Computed values

* MoO8Rb2 (#14): r2SCAN+rVV10 shear modulus 12 GPa, Young's modulus 32 GPa
* ordered MgSn0.5Ge0.5P2 (#82), start: r²SCAN: GW (G0W0 from r2SCAN) theoretical band gap 2.46 eV
* Rh3Sm2Zn (#166): DFT-r2SCAN (remark: 4f moments left out) net magnetic moment 0.00 μB per atom
* Hf3ScSi4 (#25): r2SCAN+rVV10 formation energy -0.87 eV per atom
* Gd2Tl (#194): DFT-r2SCAN shear modulus 27 GPa, Young's modulus 69 GPa
* Pt5Rh4 (301) surface (#139): DFT-r2SCAN surface energy 1.92 J/m²
* Na2MgSiO4 (Pc), (10-2) surface: DFT-r2SCAN (remark: may be polar) surface energy 1.09 J/m²
* Ag3P6Si3Sn2 (#217): DFT-HSE06 theoretical band gap 0.51 eV
* Sr3Mg16 (P63/mmc), (10-13) surface: DFT-r2SCAN surface energy 0.77 J/m²
* Co3Hf2Ni4 (#12): DFT-r2SCAN net magnetic moment 0.00 μB per atom
* Cu3Pd4 (11-1) surface (#12): DFT-r2SCAN work function 4.83 eV
* Y3BiO6 (R-3): DFT-HSE06 theoretical least direct gap 3.86 eV, theoretical band gap with spin-orbit coupling 3.41 eV, density 6.15 g/cm³, energy above competing phases 94 meV/atom
* ZrTiAs (Pnma), no spin: r2SCAN+rVV10 density 6.75 g/cm³, cohesive energy 5.77 eV/atom, states at Fermi level 0.839 per eV per atom
* AlCZr3 (#63): DFT-r2SCAN volume 18.2 Å³ per atom
* ordered Mg0.5Zn0.5O (#33): a learned potential, harmonic, on a structure that the potential relaxed and DFT didn't lowest optical phonon at Γ (negative if imaginary) by a learned potential 114 cm⁻¹, highest phonon at Γ without the LO shift by a learned potential 597 cm⁻¹, lowest phonon among the waves that double the cell (negative if imaginary) by a learned potential 85 cm⁻¹, most imaginary phonon (negative, or 0 if there is none) by a learned potential 0 cm⁻¹, top of the phonon spectrum by a learned potential 713 cm⁻¹, mean phonon frequency by a learned potential 373 cm⁻¹
* Sc2Hf3N4 (C2/m): DFT-r2SCAN mean surface energy of the equilibrium shape 1.608 J/m², share of the equilibrium shape on its main form of face 64 %, flatness of the equilibrium shape 1.02, elongation of the equilibrium shape 1.07, sphericity of the equilibrium shape 0.82, formation energy of a 5 nm particle -1.638 eV per atom
* C3CsMnN3S3 (#14): r2SCAN+rVV10 volume 21.5 Å³ per atom [lab value: volume = 21.68 Å³/atom (50 K, diffraction)]
* Rb2MgMoO2(PO4)2 (P1): DFT-r2SCAN net magnetic moment 0.00 μB per atom
* YAl7Si16O40(O2)4 (P1): DFT-HSE06 theoretical band gap 5.44 eV
* K2CuP (Cmcm), (100) surface: r2SCAN+rVV10 surface energy 0.38 J/m²
* InLa2Rh2 (#15), compare: mixture: LDA against the same mixture relaxed again energy in LDA above the mixture of its competing phases 23 meV per atom
* Ga3MnRu4 (#229): DFT-r2SCAN density 10.32 g/cm³, energy above competing phases 6 meV/atom, cohesive energy 4.95 eV/atom, states at Fermi level 0.83 per eV per atom
* C16ScTa8Ti7 (1-31) surface (#2): DFT-r2SCAN work function 3.67 eV
* Sr4FeO6 (R-3c), (10-11) surface: DFT-r2SCAN surface energy 0.88 J/m²
* YCu3S3 (R-3), neutral Cu vacancy, Cu-rich: DFT-r2SCAN formation energy 0.13 eV
* Nb5Ta2Ti4 (#2): DFT-r2SCAN (remark: the magnetic order is undecided) largest atomic moment 0.40 μB, magnetisation 0.12 T, size of the spin polarisation at Fermi level 11 %, lead of parallel spins over the best other order 0.0 meV per magnetic atom
* SrMg5 (Pmma): DFT-r2SCAN formation energy 0.02 eV per atom
* C8F8MgN8S8Sn7 (#8): HSE06+D3 net magnetic moment 0.00 μB per atom
* Ag2BiO3 (Pnn2), (102) surface: DFT-r2SCAN (remark: may be polar) surface energy 0.62 J/m²
* CuPtSr2 (#11): DFT-r2SCAN formation energy -0.54 eV per atom
* CdHg2STe2 (#36), Cl interstitial (Cl(i)): a hydrogen-like model (on r2SCAN+rVV10's band mass) (remark: a hydrogen-like estimate) defect's donor level by HSE06, below the conduction-band bottom 0.00 eV, defect's deepest level by HSE06, from the nearer band edge 0.00 eV
* LuGa15As12P4 (R3m): r2SCANh volume 22.5 Å³ per atom